## tetragonal Ba₂CuO₂Cl₂ (space group I4/mmm, No. 139)
MACE-MPA-0 (machine-learned potential) results
Hill shear modulus: 22.57 GPa
Hill-averaged Young's modulus: 56.09 GPa
single-crystal elastic constant C11: 98.59 GPa
single-crystal elastic constant C12: 47.41 GPa
single-crystal elastic constant C13: 21.07 GPa
single-crystal elastic constant C33: 28.66 GPa

## triclinic ZnGa₂S₂TeSe (space group P1, No. 1), under uniaxial strain of +1.6% in the [001] direction
HSE results
remark: doubtful: two programs disagree under PBEsol
d_min(Ga–first shell): 2.310 Å

## tetragonal ZnSe (zinc selenide) (space group P4₂/mnm, No. 136), -0.75% biaxial strain parallel to (100)
DD-RSH-CAM results
theoretical energy gap: 2.98 eV
expt.: unstrained ZnSe (F-43m): band gap = 2.71 eV (direct)

## Y4CNS2 (space group P2/m), -0.8% biaxial strain in the (001) plane
HSE results
volume: 17.9 Å3/atom

## orthorhombic ordered NbAl₀.₅Ga₀.₅ (space group Fdd2, No. 43)
GGA-PBEsol results
electronic DOS in a window of about ±0.4 eV centered on the Fermi energy: 0.352 states/eV per atom
ΔE relative to the P2/c configuration: -14.47 meV/atom

## tetragonal CaAgBi (space group P4/nmm, No. 129)
GGA-PBEsol results
bulk modulus B0: 48 GPa

## pyrite-type lithium superoxide, at 2.5 GPa
r²SCAN results
electronic DOS in a window of about ±0.4 eV centered on the Fermi energy: 1.183 states/eV per atom

## Ge4S2SeTe (space group R3m)
PET-OMat-S (machine-learned potential) results
Hill shear modulus: 18.79 GPa
Hill-averaged Young's modulus: 47.66 GPa
single-crystal elastic constant C11: 78.78 GPa
single-crystal elastic constant C12: 24.95 GPa
single-crystal elastic constant C13: 25.47 GPa
single-crystal elastic constant C33: 31.86 GPa

## rhombohedral W₂Co₃Ni₃ (space group R32, No. 155)
MACE-MPA-0 (machine-learned potential) results
volume: 12.1 Å3/atom

## InAlB2N4 (space group P3m1)
LDA results
volume: 9.0 Å3/atom

## rhombohedral TiRhCoSn (space group R3m, No. 160)
MS1 results
largest single-site spin moment (m_max): 1.611 μB

## monoclinic LuGaCl₆ (space group C2, No. 5)
rev-vdW-DF2 results
lowest ω_opt(Γ) (< 0 if imaginary): 49.78 cm-1
photon energy at which the absorption coefficient reaches 10 μm⁻¹: 3.712 eV
R at 589 nm: 11.75 %
589 nm refractive index: 2.043
extinction coefficient κ (λ = 589 nm): 0.000
193 nm refractive index: 2.368

## rhombohedral Y₃SbO₆ (space group R3̄, No. 148)
GGA-PBEsol results
Hill shear modulus: 54.51 GPa
Hill-averaged Young's modulus: 145.1 GPa
single-crystal elastic constant C11: 222.2 GPa
single-crystal elastic constant C12: 91.36 GPa
single-crystal elastic constant C13: 114.9 GPa

## orthorhombic SO₂ (sulfur dioxide) (space group Aea2, No. 41)
HSE06+D3 results
unit-cell edge length a: 6.095 Å
lattice parameter b: 5.957 Å
lattice constant c: 6.279 Å
ρ: 1.867 g/cm³
average nearest-neighbour interatomic distance: 1.423 Å
d_min(O–first shell): 1.423 Å
expt.: a = 6.07, b = 5.94, c = 6.14 Å (143 K, diffraction, on the paper's own axes); SO2 (phase not stated): density = 1.928 g/cm³ (82 K)

## orthorhombic NiAg (space group Pmma, No. 51), spin-paired calculation
LDA results
theoretical energy gap: 0.00 eV

## InN (space group R3m)
HSE results
theoretical minimum direct energy gap: 0.538 eV
expt.: InN (P63mc): band gap = 0.7 eV (photoluminescence)